Simulation summary

| compound | space group | case | theory | remark | result | experiment |
|---|---|---|---|---|---|---|
| Pd3NiSb8 | R-3 | (0001) surface, 3.7 Å film | DFT (LDA) | doubtful | density of electronic states g(E) within roughly 0.2 eV on either side of the Fermi level 0.313 states/eV per atom | - |
| Au1 Ba2 Se1 | Pmmn | - | DFT-r2SCAN | - | Debye temperature from elastic wave velocities 156.7 K | - |
| Ag1 O2 Rb1 | C2/c | point defect N_O, substituted fraction x = 1/16 | DFT-PBEsol | - | substitution energy 3.67 eV | - |
| α-SnO | P4/nmm | Br substituting for O, 1 in 16 | r2SCAN+rVV10 | - | density of electronic states g(E) within roughly 0.4 eV on either side of the Fermi level 0.109 states/eV per atom | - |
| Nb1 Pt1 S4 Se2 Ta1 | Cm | - | HSE06+D3(BJ) | - | volume 18.8 Å³/atom | - |
| Ge2 Sb1 Ti5 | I4/mcm | point defect V_Ge⁰, 32-atom simulation cell, with respect to the elemental phases | DFT-HSE06 | doubtful: it includes the strain energy of another functional's geometry | formation energy 3.49 eV | - |
| chalcopyrite CdGeAs₂ | - | point defect C_Ge, substituted fraction x = 1/8 | AM05 | doubtful: the k-points may have missed a band edge, or a crossing of bands | theoretical max. energy gap near EF 0.246 eV; theoretical energy separation between the highest filled and lowest empty states 0.246 eV | undoped CdGeAs2 (I-42d): band gap = 0.56 eV (295 K, infrared transmission) |
| Bi1 Mg2 Pd1 | P4/mmm | (110) face, 9.3 Å thick | MS-PBEl | - | electron work function 3.96 eV | - |
| Sc4ZrNi5 | P4/mmm | (110) surface, 4.4 Å film | DFT-PBEsol | - | surface formation energy 1.37 J/m2 | - |
| Cu2 O1 Ti3 | P4₁32 | (001) face, 10.0 Å thick | DFT-r2SCAN | - | mean NN distance 2.152 Å; slab thickness between the outermost nuclei 9.104 Å; minimum distance between any two atoms 1.895 Å | - |
| scheelite-type LuVO₄ | I4₁/a | (101) face, 13.5 Å thick | TM | - | electron affinity 3.52 eV | - |
| MgZrO3 | R-3 | (11-20) surface, 10.7 Å film | DFT-HSE06 | - | theoretical bandgap energy 5.02 eV | - |
| Co1 Ru5 Ta2 | P4/mmm | - | mBEEF | - | density of electronic states g(E) within roughly 0.4 eV on either side of the Fermi level 1.063 states/eV per atom | - |
| rock-salt CeSb | - | - | LDA (VWN) | - | net spin moment 0.39 μB per atom | saturation moment per atom = 1 μB (field-aligned paramagnetic phase above the 1/3 plateau, single crystal, SQUID magnetometry) |
| Hf2TiRu2NiGa2Al | Pm | - | DFT-r2SCAN | - | mean Ti–neighbor distance (13 nearest neighbors) 2.878 Å; mean Hf–neighbor distance (13 nearest neighbors) 2.918 Å | - |
| Pt2S2SeTe | P2/m | neutral Pt-on-Te antisite, 24-atom cell | r2SCAN+rVV10 | - | density of electronic states g(E) within roughly 0.4 eV on either side of the Fermi level 0.115 states/eV per atom | - |
| Cd2SeS | P-4m2 | - | PBEsol+D3 | - | volume 25.9 Å³/atom | - |
| Mo1 Nb2 Ru1 | P4/mmm | point defect V_Mo⁰, 32-atom simulation cell, with respect to the elemental phases | SOGGA | doubtful: it includes the strain energy of another functional's geometry | formation energy 2.76 eV | - |
| Ca8 Rh1 | Fm3̄m | - | DFT-PBEsol | - | Voigt–Reuss–Hill shear modulus 8.84 GPa; VRH Young's modulus 23.06 GPa; elastic constant C11 26.89 GPa; elastic constant C12 15.89 GPa; elastic constant C44 12.16 GPa; Poisson's ratio νH in the Hill approximation 0.303 | - |
| β-ZrSi | - | point defect In_Si, substituted fraction x = 1/12 | DFT-HSE06 | - | substitution energy 1.84 eV | - |
| MgCd2STe2 | Cm | (010) surface, 11.0 Å film | r2SCAN+D3(BJ)-ATM | - | electron affinity 3.63 eV | - |
| Mn1 Pt3 Sb8 | R3̄ | (0001) face, 7.4 Å thick | PBEsol+DMFT | not the ground state | theoretical bandgap energy 0.00 eV | - |
| Cu1 Mg1 Pd2 | Fm3̄m | - | DFT-HSE06 | - | theoretical bandgap energy 0.00 eV | - |
| Cs2 F4 O2 Os1 | C2/m | point defect V_O⁰, 36-atom simulation cell | SOGGA11-X | doubtful | theoretical max. energy gap near EF 3.750 eV | - |